Computed values

selenium (Se) (No. 152) by GGA-PBEsol -> volume 24 Å³ per atom; vs experiment: volume 27.26 Å³/atom (diffraction)
Mn$_{2}$AgAl (No. 123), spins alternating (110) planes by DFT-LDA -> magnetic moment 0.0 μB per atom
Cu2NF (P-4m2), +3% biaxial strain in the (001) plane by GGA-PBE -> volume 13 Å³ per atom
TaMn$_{3}$Zn$_{4}$ (No. 65), +0.75% biaxial strain in the (100) plane by GGA-PBEsol -> lattice constant a 7.137 Å, lattice constant b 11.01 Å, lattice constant c 2.745 Å, density 9.348 g/cm³, mean distance to the nearest neighbour 2.587 Å, shortest distance from Ta to its first shell of neighbours 2.604 Å